Computed values

Compound, Symmetry, Theory, Isotropic aggregate V_P [km s⁻¹], v_t (polycrystal) [km s⁻¹], Debye temperature derived from elastic moduli [K], measured
fluorite-type strontium chloride, Fm-3m, r²SCAN, 4.323, 2.209, 241.0, "longitudinal speed of sound 4.3 km/s (195 K, orientational average), transverse speed of sound 2.168 km/s (fluorite, single crystal, 300 K, isotropic Hill average from single-crystal elastic constants, ultrasonic pulse), Debye temperature 236.7 K (fluorite, single crystal, 298 K, from elastic constants, isotropic Hill average from single-crystal elastic constants, Brillouin scattering)"
rock-salt ScN, Fm-3m, r²SCAN, 10.09, 6.260, 913.6, Debye temperature 721 K